DFT results

MgZn4SeTe4 [Imm2]
functional: PET-OMat-S (machine-learned potential)
cell volume per atom: 29.2 A^3/atom

Pb2ZrTiO6 [P4mm]
functional: DFT (r2SCAN)
cell volume per atom: 13.7 A^3/atom

In4Te2SeS [Pm]
functional: PBE+D3(BJ)
cell volume per atom: 31.0 A^3/atom

Mg4Zn3CdTe8 [R3m]
functional: DFT-PBEsol
cell volume per atom: 31.4 A^3/atom

HfZrTi2O8 [P422]
functional: PBEsol+U
cell volume per atom: 10.4 A^3/atom

Na3LiI4 [Pm-3m]
functional: SevenNet-0 (machine-learned potential)
cell volume per atom: 33.0 A^3/atom

Hf3GeO8 [C2/m]
functional: SevenNet-0 (machine-learned potential)
cell volume per atom: 12.0 A^3/atom

AuAg3 [P63/mmc]
functional: PET-MAD-S 1.6 (machine-learned potential)
cell volume per atom: 17.6 A^3/atom

BaCaHf2O6 [I-42m]
functional: DFT (r2SCAN)
cell volume per atom: 13.6 A^3/atom

AlN [F-43m]
functional: DFT-PBEsol
cell volume per atom: 10.5 A^3/atom
lab value: AlN (P63mc): volume 10.43 Å³/atom (diffraction)

W3GeSi5 [Fmm2]
functional: PET-OMat-S (machine-learned potential)
cell volume per atom: 14.0 A^3/atom

Pb4S2SeTe [R3m]
functional: DFT-PBE
cell volume per atom: 29.8 A^3/atom

NaLi2TlTe3 [P4/mmm]
functional: MACE-MPA-0 (machine-learned potential)
cell volume per atom: 33.5 A^3/atom

CuGaAl [F-43m]
functional: DFT-PBEsol
cell volume per atom: 15.7 A^3/atom

WPN [P3m1]
functional: DFT-PBEsol
cell volume per atom: 12.1 A^3/atom

LaPd2Sb2 [P4/nmm]
functional: DFT (LDA)
cell volume per atom: 21.9 A^3/atom

Sn5S7Se3 [Cm]
functional: PET-OMAD-S+D3(BJ) (machine-learned potential)
cell volume per atom: 21.8 A^3/atom

Ta6SnSi [Pm-3]
functional: DFT-PBEsol
cell volume per atom: 17.3 A^3/atom

Y2ScAlN4 [R-3m]
functional: SevenNet-0 (machine-learned potential)
cell volume per atom: 12.4 A^3/atom

CrCdSTe [P3m1]
functional: MACE-MPA-0 (machine-learned potential)
cell volume per atom: 22.3 A^3/atom

SnO2 [P3_221]
functional: DFT-PBE
cell volume per atom: 17.5 A^3/atom
lab value: SnO2 (P42/mnm): volume 11.91 Å³/atom (diffraction)

C40 WSi2
functional: DFT-PBE
cell volume per atom: 13.7 A^3/atom
lab value: WSi2 (I4/mmm): volume 13.48 Å³/atom (diffraction)

rock-salt LiCl [Fm-3m]
functional: PBE+D3(BJ)
cell volume per atom: 16.0 A^3/atom
lab value: volume 17.00 Å³/atom (diffraction)

HfZr3Sn4S16 [P2/m]
functional: DFT-PBEsol
cell volume per atom: 23.0 A^3/atom